First-principles data

crystal & symmetry & experimental value & functional & volume [Å³ per atom] \\
\hline
AuMnSb & P4/nmm & AuMnSb (F-43m): volume = 21.58 Å³/atom (diffraction) & MACE-MPA-0 (machine-learned potential) & 20.1 \\